Simulation summary

NaCo2O4 (No. 25) by r2SCAN+U => largest atomic moment 1.06 μB, magnetisation 0.00 T, lead of parallel spins over the best other order -9 meV per magnetic atom; vs experimental value: Na0.5CoO2 (alloy, Pmmn): ordered moment = 0.34 μB (for Co, Co1 site (larger moment), low temperature, neutron diffraction)
Sr2CrOsO6 (No. 124) by r2SCAN+U => largest atomic moment 2.30 μB, magnetisation 0.00 T, lead of parallel spins over the best other order -244 meV per magnetic atom; vs experimental value: Sr2CrOsO6 (R-3): ordered moment = 2.03 μB (for Cr, 2 K, neutron powder diffraction), saturation moment per atom = 0.022 μB (polycrystal, 4.5 K, vibrating-sample magnetometry up to 35 T)
Fe2(SO4)2F3 (No. 2) by r2SCAN+U => largest atomic moment 4.04 μB, magnetisation 0.00 T, lead of parallel spins over the best other order -52.3 meV per magnetic atom
K2MnBr6 (No. 87) by r2SCAN+U+rVV10 => largest atomic moment 3.57 μB, magnetisation 0.13 T, lead of parallel spins over the best other order 2 meV per magnetic atom
Cu3Co3O8 (R-3m) by r2SCAN+U => largest atomic moment 2.33 μB, magnetisation 0.00 T, size of the spin polarisation at Fermi level 19 %, lead of parallel spins over the best other order -92 meV per magnetic atom
γ-manganese(III) oxide hydroxide (No. 14) by r2SCAN => largest atomic moment 3.18 μB, magnetisation 0.00 T, lead of parallel spins over the best other order -70 meV per magnetic atom
CaMn2Bi2 (No. 164) by r2SCAN => largest atomic moment 4.34 μB, magnetisation 0.00 T, lead of parallel spins over the best other order -206 meV per magnetic atom; vs experimental value: ordered moment = 3.85 μB (trigonal CaAl2Si2-type, for Mn, neutron diffraction)
Ra2CrTaO6 (Fm-3m) by HSE06 => largest atomic moment 2.50 μB, magnetisation 0.00 T, lead of parallel spins over the best other order -12 meV per magnetic atom
Ag2OsTaO6 (P21/c) by r2SCAN => largest atomic moment 1.16 μB, magnetisation 0.00 T, size of the spin polarisation at Fermi level 0.0 %, lead of parallel spins over the best other order -168.8 meV per magnetic atom
Ba2Cu2MnO2Se2 (No. 139) by r2SCAN => largest atomic moment 3.99 μB, magnetisation 0.00 T, lead of parallel spins over the best other order -54 meV per magnetic atom
Rb2WCl6 (No. 139) by HSEsol => largest atomic moment 1.16 μB, magnetisation 0.00 T, lead of parallel spins over the best other order -8 meV per magnetic atom
Cr2O4(IO3) (No. 1) by r2SCAN+rVV10 (remark: the magnetic order is undecided) => largest atomic moment 2.25 μB, magnetisation 0.24 T, lead of parallel spins over the best other order 0.0 meV per magnetic atom
BaEr6Ir2Po2 (Imm2) by r2SCAN (remark: 4f moments left out) => largest atomic moment 0.14 μB, magnetisation 0.05 T, size of the spin polarisation at Fermi level 17 %
NdMnGe3 (No. 8) by r2SCAN (remark: 4f moments left out) => largest atomic moment 2.69 μB, magnetisation 0.00 T, size of the spin polarisation at Fermi level 0.0 %, lead of parallel spins over the best other order -15 meV per magnetic atom
Cs3V7O16 (No. 1) by r2SCAN+U => largest atomic moment 0.79 μB, magnetisation 0.06 T, lead of parallel spins over the best other order -5 meV per magnetic atom
Ac2NiVO6 (No. 12) by r2SCAN+U => largest atomic moment 1.68 μB, magnetisation 0.28 T, lead of parallel spins over the best other order 5 meV per magnetic atom
Y2Co3In (P63/mmc) by r2SCAN => largest atomic moment 1.81 μB, magnetisation 0.42 T, size of the spin polarisation at Fermi level 53 %, lead of parallel spins over the best other order 10 meV per magnetic atom
Pb2MnSiO6 (No. 15) by r2SCAN+U => largest atomic moment 2.60 μB, magnetisation 0.00 T, lead of parallel spins over the best other order -1 meV per magnetic atom
Li2FeGaO4 (No. 7) by r2SCAN+U => largest atomic moment 3.80 μB, magnetisation 0.00 T, lead of parallel spins over the best other order -0.5 meV per magnetic atom
NpOsZn (No. 160) by PBE => largest atomic moment 3.33 μB, magnetisation 0.00 T, size of the spin polarisation at Fermi level 0.0 %, lead of parallel spins over the best other order -14 meV per magnetic atom
V2OBr2 (No. 139) by r2SCAN+U => largest atomic moment 2.08 μB, magnetisation 0.00 T, lead of parallel spins over the best other order -254 meV per magnetic atom
MnPdF5 (C2/c) by r2SCAN+U => largest atomic moment 3.28 μB, magnetisation 0.00 T, lead of parallel spins over the best other order -43 meV per magnetic atom
CrP (Pnma) by r2SCAN => largest atomic moment 2.33 μB, magnetisation 0.00 T, size of the spin polarisation at Fermi level 0.0 %, lead of parallel spins over the best other order -70 meV per magnetic atom
thallium manganese trichloride (No. 167) by r2SCAN+U => largest atomic moment 4.47 μB, magnetisation 0.00 T, lead of parallel spins over the best other order -37 meV per magnetic atom; vs experimental value: TlMnCl3 (phase not stated): ordered moment = 4.7 μB (for Mn, 77 K)
UIr2BeSi (No. 129) by r2SCAN => largest atomic moment 2.14 μB, magnetisation 0.00 T, size of the spin polarisation at Fermi level 0.0 %, lead of parallel spins over the best other order -63 meV per magnetic atom
CoTi2S4 (No. 227) by r2SCAN => largest atomic moment 2.10 μB, magnetisation 0.09 T, size of the spin polarisation at Fermi level 97 %, lead of parallel spins over the best other order 34 meV per magnetic atom
YbSbO4 (No. 13) by r2SCAN => largest atomic moment 0.93 μB, magnetisation 0.00 T, lead of parallel spins over the best other order -1 meV per magnetic atom
CsCoO2 (No. 15) by r2SCAN+U+rVV10 => largest atomic moment 2.62 μB, magnetisation 0.00 T, lead of parallel spins over the best other order -12 meV per magnetic atom; vs experimental value: ordered moment = 3.09 μB (for Co, at 2 K, by neutron diffraction, on a powder)
beta-chromium(III) oxyhydroxide (No. 31) by PBEsol => largest atomic moment 2.25 μB, magnetisation 0.00 T, lead of parallel spins over the best other order -46 meV per magnetic atom
Fr5Co2O7 (No. 35) by r2SCAN+U (remark: the magnetic order is undecided) => largest atomic moment 2.90 μB, magnetisation 0.00 T, lead of parallel spins over the best other order -1 meV per magnetic atom
KFe2OF5 (No. 71) by r2SCAN+U => largest atomic moment 3.82 μB, magnetisation 0.00 T, lead of parallel spins over the best other order -241.4 meV per magnetic atom
Mn2Os(CN)6 (P-31m) by r2SCAN => largest atomic moment 4.23 μB, magnetisation 0.00 T, lead of parallel spins over the best other order -12 meV per magnetic atom